Calculated properties

When Gd2Y3P4 (P-3m1) is calculated with r²SCAN+rVV10 (remark: the magnetic order is undecided), the largest local moment is 7.29 Bohr magnetons, the saturation magnetization is 0.00 T, the modulus of the electron spin polarization P(E_F) is 0.0 % and the magnetic energy difference ΔE = E_other − E_FM (lowest-energy other order) is -1 meV per magnetic atom. We ran DFT (PBE) on TaOs3 (P63/mmc) and found that its volume is 15.2 Å3/atom. When Fr2PtTe2 (Immm) is calculated with optB86b-vdW, the ΔH_f is -0.79 eV/atom. We ran r²SCAN+U on LiZnNiF6 (P42nm) (remark: the magnetic order is undecided) and found that its largest local moment is 0.95 Bohr magnetons, its saturation magnetization is 0.12 T and its magnetic energy difference ΔE = E_other − E_FM (lowest-energy other order) is 0.0 meV per magnetic atom. When TaVC2 (R-3m) is calculated with DFT (r2SCAN), the B_0 is 296 GPa. When CuPS (Cmc21) is calculated with HSEsol, the net spin moment is 0.00 Bohr magnetons per atom. We ran DD-RSH-CAM with spin-orbit coupling on BiCdS2Cl (Pnma) and found that its calculated bandgap energy is 2.60 eV. We ran DFT (PBE) on NaPF6 (sodium hexafluorophosphate) (Fm-3m) and found that its calculated bandgap energy is 7.03 eV. When NaTlBi2 (P4/mmm) is calculated with DFT (r2SCAN), the calculated density is 8.91 g/cm³, the decomposition energy (negative if stable) is 16 meV/atom, the atomisation energy per atom is 2.12 eV/atom and the density of states at the Fermi energy is 0.42 per eV per atom. We ran hybrid DFT (HSE06) on Ag3AsO4 (I-42m) and found that its calculated bandgap energy is 1.26 eV. Experimentally, Ag3AsO4 (P-43n) has a band gap of 1.6 eV (powder). When W2HBr5 (Ama2) is calculated with r²SCAN+U+rVV10, the net spin moment is 0.00 Bohr magnetons per atom. When RaBaSiS4 (Pnma) is calculated with r²SCAN+rVV10, the ΔH_f is -1.82 eV/atom. We ran r²SCAN+U on Mn2CrBrCl5 (Pmn21) and found that its ΔH_f is -1.44 eV/atom. We ran DFT (r2SCAN) on ReMnGe3 (Pnc2) and found that its net spin moment is 0.40 Bohr magnetons per atom. We ran hybrid DFT (HSE06) on CdPoO3 (R3c) and found that its calculated direct band gap is 3.77 eV. We ran r²SCAN+D4 on LiYP2Se6 (P-31c) and found that its volume is 25.5 Å3/atom. We ran DFT (r2SCAN) on Li3AsF6 (C2/m) and found that its calculated direct band gap is 4.27 eV. We ran diffusion Monte Carlo on cohesion (with LDA's fixed nodes) on YScO3 (Pnma) and found that its DMC cohesive energy is 7.12 eV/atom. When YAuO2 (R-3m) is calculated with r²SCANh, the ΔH_f is -2.46 eV/atom. When 1T-hafnium disulfide (P-3m1) is calculated with r²SCAN+rVV10, the calculated density is 6.00 g/cm³, the decomposition energy (negative if stable) is -87 meV/atom and the atomisation energy per atom is 6.09 eV/atom. When it is measured, the density is 6.03 g/cm³ (hexagonal, theoretical density). When Ni-lizardite (nickel silicate hydroxide) (transition: Curie) is calculated with r²SCAN+rVV10 fit to orders, the Curie-Weiss temperature from energy mapping is 51 K and the spin-wave bandwidth (total-energy mapping method) is 22 meV. We ran r²SCANh on LuTaO4 (lutetium tantalate) (P4/nbm) and found that its ΔH_f is -3.31 eV/atom. We ran r²SCAN+U on K2FeO3 (P21/c) and found that its calculated density is 3.28 g/cm³ and its decomposition energy (negative if stable) is 14 meV/atom. We ran r²SCAN+rVV10 on YCoI (P-3m1) and found that its calculated density is 5.75 g/cm³, its atomisation energy per atom is 4.46 eV/atom and its density of states at the Fermi energy is 0.247 per eV per atom. We ran r²SCAN+rVV10 on LiCuS (Cmme) and found that its ΔH_f is -0.81 eV/atom. We ran r²SCAN+rVV10 on Ba2CrSbO6 (Fm-3m) and found that its volume is 13.0 Å3/atom. We ran hybrid DFT (HSE06) on LaInTe2 (R-3m) and found that its calculated direct band gap is 1.72 eV, its calculated density is 5.63 g/cm³ and its decomposition energy (negative if stable) is 49 meV/atom. When CaPtPb (Pnma) is calculated with DFT (r2SCAN), the calculated density is 10.38 g/cm³, the decomposition energy (negative if stable) is -38 meV/atom, the atomisation energy per atom is 4.33 eV/atom and the density of states at the Fermi energy is 0.49 per eV per atom. When Mn4OF6 (P42/nmc) is calculated with DFT (r2SCAN), the largest local moment is 4.13 Bohr magnetons, the saturation magnetization is 0.00 T and the magnetic energy difference ΔE = E_other − E_FM (lowest-energy other order) is -43 meV per magnetic atom. We ran DFT (r2SCAN) on Pb2CdF6 (P-62m) and found that its net spin moment is 0.00 Bohr magnetons per atom. When MnSb2O6 (P42/mnm) is calculated with r²SCAN+U, the net spin moment is 0.00 Bohr magnetons per atom. Experiment gives MnSb2O6 (trigonal chiral layered, P321) a saturation moment per atom of 0.5444 μB (powder, in a saturating field, 2.4 K, pulsed-field magnetisation). When Mg2MnN2 (C2/m) is calculated with DFT (r2SCAN), the largest local moment is 2.94 Bohr magnetons, the saturation magnetization is 0.00 T and the magnetic energy difference ΔE = E_other − E_FM (lowest-energy other order) is -185 meV per magnetic atom.